formula; space group; theory; remark; result; experimental value
CaNiF6; R-3; DFT-r2SCAN; -; net magnetization 0.00 μ_B/atom; -
monoclinic CaCu₂SiS₄; Pc; DFT-r2SCAN; -; "crystal density 3.34 g/cm³; E_coh 4.26 eV/atom"; -
CaNb2N2; R-3m; DFT-r2SCAN; -; compression modulus 200 GPa; -
RbMgBi; P4/nmm; r2SCAN+rVV10; -; compression modulus 22 GPa; -
monoclinic Ca₈Mg₈Ti₃Si₅O₃₂; Pm; r2SCANh; -; net magnetization 0.00 μ_B/atom; -
trigonal RaSn₂; P3̄m1; DFT-r2SCAN; -; mean atomic volume 41.5 Å³/atom; -
V2TcO6Cl2; P-3m1; r2SCAN+rVV10; -; net magnetization 0.00 μ_B/atom; -
triclinic Li₃Fe₃Te₂O₁₂; P1; r2SCAN+U; -; "largest local moment 3.94 μ_B; saturation magnetization 0.27 T; energy gain of the FM state over the most stable alternative spin configuration -84 meV per magnetic atom"; -
hexagonal LiBaP; P6̄m2; LAK; -; mean atomic volume 25.9 Å³/atom; -
Cs2SnSe3; C2/m; DFT-PBE; -; mean atomic volume 43.0 Å³/atom; volume = 41.20 Å³/atom (diffraction)
cubic KAtF₆; Fm3̄m; PBE0; -; mean atomic volume 26.2 Å³/atom; -
monoclinic AgBaErS₃; C2/m; DFT-r2SCAN; 4f moments left out; net magnetization 0.00 μ_B/atom; -
Sr3PbNiO6; R-3c; DFT-r2SCAN; -; "largest local moment 1.61 μ_B; saturation magnetization 0.00 T; energy gain of the FM state over the most stable alternative spin configuration -2 meV per magnetic atom"; -
rhombohedral BaBi₂Te₂Se₂; R3̄m; rev-vdW-DF2; -; net magnetization 0.00 μ_B/atom; -
orthorhombic TaVCoB₅; Cmcm; DFT-r2SCAN; -; net magnetization 0.00 μ_B/atom; -
Cs2FeO(SO4)F; P21/m; r2SCAN+U; -; E_f -2.06 eV/atom; -